DFT results

## Nb3Ta2CN4 [I4/mmm, tetragonal]
PBEsol results
bulk modulus B_0: 331 GPa

## HfSe2, I substituting for Se in a sheet, under -0.8% of biaxial strain in its plane, 1 in 24
PBEsol results
remark: doubtful
vacuum work function: 5.03 eV

## bcc vanadium metal(110) surface, 10.5 Å slab
r2SCAN results
vacuum work function: 4.87 eV
measured: V (Im-3m): work function 4.3 eV

## cubic barium metastannate
PBEsol results
bulk modulus B_0: 152 GPa
measured: bulk modulus 145.87 GPa (cubic, ceramic, 298 K, about 95% dense, derived from measured E and G)

## fluorite-type nickel disilicide
PBEsol results
V/N: 13.0 Å^3/atom
measured: volume 13.17 Å³/atom (diffraction)

## Nb2MoN3 [P-6m2], S substituting for N (next to 3 Mo and 3 Nb), 1 in 12
WC results
DOS near E_F (about ±0.4 eV): 0.340 states/eV per atom

## Ge2SiN4 [I-42d, tetragonal], gallium substituting for germanium (GaGe), 1 out of 8
PBE results
cell spin magnetic moment: 1 Bohr magnetons
maximum spin magnetic moment on a single atom: 0.040 Bohr magnetons

## Mo2Pt4NiSi5 [Pm], Sb substituting for Si (site 5 of 5), 1 in 10
r2SCAN results
energy of substitution: 0.73 eV

## TiN (titanium(III) nitride), (001) face, 12.6 Å slab
PW91 results
DOS near E_F (about ±0.2 eV): 0.358 states/eV per atom

## O3-ScNaO2(11-20) surface [R-3m, rhombohedral], 9.4 Å slab
PET-OMat-S (machine-learned potential) results
E_surf: 1.38 J m-2

## NaCl-type tin antimonide, gallium substituting for antimony (GaSb), 1 out of 16
PET-OMat-S (machine-learned potential) results
energy of substitution: 0.49 eV

## AuCoSi2 [Pmn2_1, orthorhombic]
BLYP results
DOS near E_F (about ±0.2 eV): 0.344 states/eV per atom

## WRuNb2O8 [P-1, triclinic]
HSE06 results
computed energy gap: 0.00 eV

## Cu (copper), (111)-oriented film, roughly 10 angstroms thick
PBE results
vacuum work function: 4.83 eV

## SnZrSe4 [P2/m, monoclinic], indium substituting for tin (InSn), biaxial ε_∥ = -3% in (100) (parent hex. {0001}), 1/4 substitution
PBE+D3(BJ) results
unit-cell edge length a: 6.104 angstrom
cell length b: 3.657 angstrom
unit-cell parameter c: 6.509 angstrom
average of the 6 shortest interatomic distances from the doping site: 2.752 angstrom
ΔV_atom/V_atom: -0.494 %

## VO2 (vanadium(IV) oxide), (100)-oriented film, ~11 Å thick, outermost O replaced by S
PBE results
remark: doubtful: the cells may be in different spin or electronic states, so their differences needn't come from the stated change
net magnetic moment μ: 0.31 μB per atom

## Pt8GeSi3 [C2/m, monoclinic], gallium substituting for silicon (GaSi) (site 1 of 2), x_Ga = 11.1%
r2SCAN results
DOS near E_F (about ±0.4 eV): 0.273 states/eV per atom

## In3GaAs4 [Cm]
PBE results
unit-cell edge length a: 7.451 angstrom
cell length b: 4.302 angstrom
unit-cell parameter c: 14.29 angstrom
volumetric mass density: 5.255 g/cm3
mean NN distance: 2.607 angstrom
average distance from Ga to its 4 nearest neighbors: 2.568 angstrom

## SnTa6Ge [Pm-3, cubic], silicon substituting for germanium (SiGe), 1 out of 4
LDA results
remark: doubtful: it includes the strain energy of another functional's geometry
energy of substitution: -0.45 eV

## BN (boron nitride) [Fmm2, orthorhombic], 2D sheet, number of layers: 2
HSE06@PBE results
ionization energy: 6.56 eV

## Sc2YN3(110) surface [I4/mmm, tetragonal], 9.3 Å slab
AM05 results
remark: doubtful
vacuum work function: 2.89 eV

## PtSSe, 2D sheet
PBEsol results
remark: doubtful
CBM depth below vacuum: 4.81 eV

## TiCs2PCl(11-20) surface [P-6m2, hexagonal], 4.3 Å slab
HSE06 results
computed energy gap: 1.71 eV

## Cd4S2SeTe [P3m1], Au substituting for Cd (next to 1 S and 3 Se), 1 in 16
PBE results
remark: doubtful: it includes the strain energy of another functional's geometry
energy of substitution: 1.94 eV